Computed values

Calculations on Fe4ReV in F-43m (ε_biax = +2% in the (001) plane, all other strains zero) with PBEsol+DMFT yield a largest persistent d-electron local moment in the paramagnet of 0.740 μB, a largest instantaneous d-shell moment m_inst of 1.935 μB and a mass enhancement factor of 1.853. With HSE06, we obtain for Pt2S3Se5W2 in Pm a computed band gap of 0.0 eV. With r2SCAN, we obtain for CrMn2S6Si in R3 (constrained to the Mn2CrGeS6 lattice) a computed band gap of 0.0 eV. Calculations on Cl4Os in Cmmm with HSEsol yield a net magnetization of 0.0 μB per atom. With rVV10, we obtain for LuOI in P4/nmm a V/N of 23 Å³/atom. Experimentally, LuOI (P4/nmm) has a volume of 22.80 Å³/atom (293 K, diffraction). Calculations on C4HfSi4Sn in Cm (ε_biax = +3% in the (001) plane, all other strains zero) with GAM yield an elastic strain energy of 23.05 meV per atom and an average in-plane stress (tensile positive) of 8.929 GPa. Calculations on Ca2RhO4 in I4/mmm with WC yield a net magnetization of 0.1 μB per atom. With PBEsol, we obtain for Ca2IrPdZn in Imm2 an electronic DOS in a window of about ±0.2 eV centered on the Fermi energy of 0.367 states/eV per atom. Calculations on CoCuO6Y2 in R-3 with r2SCAN yield an E_f of -2.4 eV per atom. With PBEsol+SOC, we obtain for La2Ga2In2O in I4/mmm (remark: doubtful: the average over energy may be far from the value at the Fermi level itself, and can even change the other way) an electronic DOS in a window of about ±0.2 eV centered on the Fermi energy of 0.638 states/eV per atom. With LC-ωPBE, we obtain for CuO4S in C2/c (remark: doubtful) a median optical transition energy E_med of 18.76 eV. With BLYP, we obtain for CoIn5Y in P4/mmm (+1.6% [001] uniaxial strain) a V/N of 25 Å³/atom. Calculations on Co2WY2 in Immm with PBEsol yield an electronic DOS in a window of about ±0.2 eV centered on the Fermi energy of 0.873 states/eV per atom. With r2SCAN, we obtain for Mn4Mo5Ta in P4/mmm (remark: doubtful) a V/N of 15 Å³/atom. Calculations on Mn2N in Pnnm (+2% biaxial strain in the (001) plane) with AM05 yield a net magnetization of 1.5 μB per atom. Calculations on FeSnU in P-62m with LDA (remark: doubtful) yield an electronic DOS in a window of about ±0.2 eV centered on the Fermi energy of 1.605 states/eV per atom, a degree of spin polarisation around EF of 76.30 % and a maximum spin magnetic moment on a single atom of 1.431 μB. With PBEsol, we obtain for CsPo in P63/mmc a GH of 6.85 GPa, an aggregate Young's modulus Y (VRH) of 17.80 GPa, a Poisson's ratio from the Hill-averaged bulk and shear moduli of 0.300, a polycrystalline longitudinal sound velocity of 2.125 km/s, a transverse acoustic velocity vT in polycrystalline form of 1.135 km/s and an elastic Debye temperature θD of 100.2 K. Calculations on Al3Mo4Nb in P4/mmm with r2SCAN yield an electronic DOS in a window of about ±0.2 eV centered on the Fermi energy of 0.600 states/eV per atom. With PBEsol+DMFT, we obtain for Br4Cs2Mn in I4/mmm (remark: not the ground state) a largest persistent d-electron local moment in the paramagnet of 4.870 μB and a largest instantaneous d-shell moment m_inst of 4.883 μB. Calculations on cubic perovskite O3SiSr (-0.5% (001) biaxial strain) with PBEsol yield an electron effective mass of 0.33 m_0. Calculations on Cu2S4SnZn in Aem2 with PET-OMat-S (machine-learned potential) yield a V/N of 21 Å³/atom. Measurements on Cu2S4SnZn (I-4) find a volume of 20.02 Å³/atom (293 K, diffraction). Calculations on monoclinic benzene (C6H6) in P21/c with HSE06+D3 (remark: doubtful) yield a hole effective mass mh* harmonically averaged over directions of 2.613 m_0. With LDA, we obtain for CdPb3SnTe5 in R-3m (ordered, space group R3m, 14% unlike pairs) (remark: doubtful: it includes the strain energy of another functional's geometry) an energy relative to the R3m ordering with 29% unlike pairs of 1.613 meV per atom. With HSE06, we obtain for GaIrSrTi in F-43m a crystallographic density Dx of 9.262 g/cm3, an avg. NN distance rNN of 2.850 Å, an a of 6.581 Å and an average of the 8 shortest interatomic distances from the Sr site of 2.850 Å. Calculations on Ti2Bi in I4/mmm (at 4 GPa) with r2SCAN yield a V/N of 20 Å³/atom. Calculations on GdP2Y in R-3m (+1.2% (0001) biaxial strain) with PET-OMat-S (machine-learned potential) yield an elastic strain energy of 2.912 meV per atom and an average in-plane stress (tensile positive) of 1.663 GPa. Calculations on Ba4Ni in Pm-3m with r2SCAN yield an electronic DOS in a window of about ±0.2 eV centered on the Fermi energy of 0.788 states/eV per atom, a GH of 8.13 GPa, an aggregate Young's modulus Y (VRH) of 20.22 GPa, an elastic modulus C11 of 22.37 GPa, an elastic modulus C12 of 8.54 GPa and an elastic modulus C44 of 9.06 GPa. Calculations on MoN4Ru2Ti in P3m1 with r2SCAN+rVV10 yield an electronic DOS in a window of about ±0.2 eV centered on the Fermi energy of 0.674 states/eV per atom. Calculations on In3IrO6 in R-3 with MACE-MPA-0 (machine-learned potential) yield an E_f of -1.4 eV per atom. Calculations on ScTe4Tl2Y in P2/m with r2SCAN yield a compression modulus of 35 GPa. Calculations on MnV2B4 in Immm with LDA yield a net magnetization of 0.2 μB per atom. With SOGGA, we obtain for PdPtSi2 in P4mm a computed band gap of 0.0 eV.